Calculated properties

[r²SCAN] Na2BeGeP2 in P3m1: E_form = -0.5 eV atom⁻¹
[SevenNet-0 (machine-learned potential)] Au₃TeO₃F₃ in R3, rhombohedral (remark: doubtful: it relaxed to a cell whose proportions differ from the given one's by over 8%; without LO-TO splitting): top zone-centre optical mode = 484 cm⁻¹
[HSE06+D3(BJ)] C₈H₈Fe₂N₈O₄S₂ in P-1, triclinic: average volume per atom = 12 Å3/atom [expt.: volume = 12.20 Å³/atom (183 K, diffraction)]
[GGA-PBEsol] Ge₅SnS₅Se in P3m1, trigonal: average volume per atom = 20 Å3/atom
[GFN1-xTB (tight binding)] WNb₂S₄Se₂ in P3m1, trigonal, (0001) in-plane biaxial strain of +1.5% (remark: doubtful: it relaxed to a cell whose proportions differ from the given one's by over 8%): density of electronic states g(E) within roughly 0.2 eV on either side of the Fermi level = 1.042 states/eV per atom, energy difference ΔE with respect to the unstrained lattice = 4.021 meV atom⁻¹, mean biaxial stress (tension positive) = 2.224 GPa
[RPA@r2SCAN] NbNi3 in P63/mmc: E − E(I4/mmm) = -2.93 meV atom⁻¹
[GGA-PBEsol] Fe₇InN₂ in Fm-3m, cubic, (001) in-plane biaxial strain of -0.75%: average volume per atom = 11 Å3/atom
[rVV10] Bi2S2Se in R-3m (remark: doubtful: it includes the strain energy of another functional's geometry): E_form = -0.4 eV atom⁻¹
[PET-MAD-S 1.6 (machine-learned potential)] Au8Ag3 in C2/m, +3% biaxial strain in the (001) plane: energy difference ΔE with respect to the unstrained lattice = 8.811 meV atom⁻¹, mean biaxial stress (tension positive) = 2.669 GPa
[HLE17] CdMg₃Te₄ in Pmm2, orthorhombic: conduction-band effective mass = 0.22 m₀
[LDA+SOC] carbon tetraiodide (CI₄) in I-42m, tetragonal: calculated energy gap = 1.0 eV
[GGA-PBEsol] Ba₂AgSbO₆ in I4/m, tetragonal (remark: doubtful): static dielectric constant = 20
[revM06] Na3Sr3Sb2Bi in P-62m: calculated min. direct gap = 2.590 eV
[GGA-PBEsol] MnNi₅Ga₆ in Immm, orthorhombic, (001) in-plane biaxial strain of +2% (remark: not the ground state): longest Ga–neighbour distance in the first coordination sphere = 3.136 Å, strain component in the direction normal to (001) = -1.920 %
[DFT-LDA] Au6InGe in Cmmm: calculated energy gap = 0.0 eV
[rMGGAC] CdPI in Cmcm, orthorhombic: density of electronic states g(E) within roughly 0.2 eV on either side of the Fermi level = 0.167 states/eV per atom
[HSE] Sr₃IrC₃P₂N in Pm, monoclinic: calculated min. direct gap = 0.938 eV, direction-averaged hole mass mh (harmonic mean) = 0.592 m₀
[HSE] Ga₂B₂P₃Sb in R3m, rhombohedral, (0001) in-plane biaxial strain of +1.5%: strain component in the direction normal to (0001) = -0.512 %
[r²SCAN] Hf₅RhRu₄ in P4/mmm, tetragonal, (001) in-plane biaxial strain of -1%: strain component in the direction normal to (001) = 0.692 %
[r²SCAN] WCrPd6 in Pmm2: E_form = -0.1 eV atom⁻¹
[SevenNet-0 (machine-learned potential)] CaLi4As2 in R-3m: bulk modulus B0 = 42 GPa
[r2SCAN+SOC] La₂AsSe in Fmmm, orthorhombic (remark: doubtful: it includes the strain energy of another functional's geometry): energy relative to the ordered Pmmn structure = -1.930 meV atom⁻¹
[r²SCAN] tin (Sn) in Cmcm, orthorhombic (remark: doubtful: it relaxed to a cell whose proportions differ from the given one's by over 8%): average volume per atom = 28 Å3/atom [expt.: Sn (I41/amd): volume = 27.06 Å³/atom (298 K, diffraction)]
[r²SCAN] Zr₈C₄N in P-4m2, tetragonal: density = 6.385 g/cm3, average nearest-neighbour interatomic distance = 2.287 Å, lattice parameter a = 4.645 Å, lattice constant c = 9.543 Å, mean N-site bond distance (CN = 6) = 2.360 Å